Simulation summary

1. CsCl-type rubidium iodide (110) (space group Pm3̄m), 12.3 Å film: DFT-PBEsol electron affinity 1.77 eV; vs expt.: RbI (Fm-3m): electron affinity = 1.2 eV
2. ordered Cd₀.₇₅Zn₀.₂₅Se (112̄0) (space group P3m1), 6.3 Å film: DFT-PBEsol electron affinity 4.02 eV
3. orthorhombic germanium(II) selenide, 2D form, 2 layers: DFT (LDA) electron affinity 3.85 eV; vs expt.: GeSe (Pnma): electron affinity = 4.27 eV (ionisation energy less the band gap)
4. WSSe (space group P3̄m1), 2D form, 1 layer: rev-vdW-DF2 (remark: doubtful) electron affinity 4.21 eV
5. MgV2O6 (space group C2/m), (110) surface, 6.5 Å film: DFT-PBEsol electron affinity 4.97 eV
6. ordered Sn₀.₂₅Ge₀.₇₅O, 2D form: DFT-r2SCAN (remark: doubtful) electron affinity 2.89 eV
7. ordered Sn₀.₅Ge₀.₅Se (space group P2₁/m), 2D form, 2 layers: r2SCAN+rVV10 electron affinity 4.00 eV
8. ordered PbS₀.₂₅Se₀.₇₅ (110) (space group P4/mmm), 6.0 Å film: DFT-PBE electron affinity 2.96 eV
9. YInB₂N₄ (010) (space group Cm), 7.2 Å film: DFT-r2SCAN electron affinity 2.85 eV
10. SiO2 (space group Pna21), (010) surface, 10.6 Å film: DFT-r2SCAN electron affinity 3.99 eV; vs expt.: SiO2 (amorphous): electron affinity = 0.9 eV (300 K, approximate)
11. BN (boron nitride) (space group P6̄m2), 2D form, 2 layers: PW91 (remark: doubtful) electron affinity 1.45 eV; vs expt.: BN (cubic, F-43m): electron affinity = -0.3 eV
12. ordered AlSe₀.₅S₀.₅ (space group R3m), 2D form, 3 layers: PBEsol+D3 (remark: doubtful) electron affinity 4.17 eV
13. BAlP₂ (112̄0) (space group R3m), 7.0 Å film: revTPSS electron affinity 4.55 eV
14. Sc₄AlInN₆ (010) (space group C2/m), 14.0 Å film: DFT-PBEsol electron affinity 2.94 eV
15. YPaO4 (space group I41/amd), (110) surface, 7.5 Å film: r2SCAN0 electron affinity 0.81 eV
16. AlBN₂, (112̄0)-oriented film, about 7 Å thick (on the ordered crystal's own axes): DFT-PBE electron affinity 2.49 eV
17. ordered AlP₀.₈As₀.₂ (100) (space group I4̄), 8.7 Å film: PBE+D3(BJ) electron affinity 4.66 eV
18. ordered Sn₀.₅Ge₀.₂₅Si₀.₂₅ (112̄0) (space group R3m), 6.5 Å film, hydrogen-capped: RPBE electron affinity 3.31 eV
19. ordered Cd₀.₅Zn₀.₅Se (112̄0) (space group R3m), 6.2 Å film: PBEsol+D3(BJ) electron affinity 3.72 eV
20. ordered SnS₁.₅Se₀.₅ (space group Cm), 2D form, 1 layer: DFT (LDA) (remark: doubtful) electron affinity 5.64 eV
21. double perovskite barium yttrium niobate (110), 8.9 Å film: WC electron affinity 2.73 eV
22. KHgSb (112̄0) (space group P6₃/mmc), 4.8 Å film: DFT-PBEsol electron affinity 2.59 eV
23. HAlO2, sheet: PBE+D4 electron affinity 0.68 eV
24. ordered AlIn₀.₅Ga₀.₅O₃ (101̄0) (space group P3̄m1), 10.9 Å film: HSE06@PBE electron affinity 3.72 eV
25. SiGe₂N₄ (010) (space group P2₁/m), 7.6 Å film: WC electron affinity 4.83 eV
26. ordered PbS₀.₆Se₀.₂Te₀.₂ (112̄0) (space group R3m), 4.3 Å film: DFT-PBEsol electron affinity 3.24 eV
27. ordered Ga₀.₅Al₀.₅N (112̄0) (space group P3m1), 7.9 Å film: DFT-PBE electron affinity 3.64 eV
28. PbCO₃ (lead(II) carbonate), (010)-oriented film, about 8 Å thick: PW91 electron affinity 3.09 eV
29. 1T-hafnium(IV) selenide (space group P3̄m1), 2D form, 1 layer: HSE06@PBE electron affinity 4.61 eV
30. ordered Ga₀.₈Al₀.₂P₀.₂As₀.₈ (100) (space group I4̄m2), 8.0 Å film: r2SCAN+rVV10 electron affinity 4.10 eV
31. BaLa₂HfO₆, (001)-oriented film, about 9 Å thick (on the ordered crystal's own axes): r2SCAN+rVV10 electron affinity 0.78 eV
32. ordered Hf₀.₅Zr₀.₅O₂ (100) (space group C2/m), 17.7 Å film: DFT-PBE (remark: doubtful: the cells may differ in a second way, such as a distortion that only some of them made, so their differences needn't come from the stated change) electron affinity 3.05 eV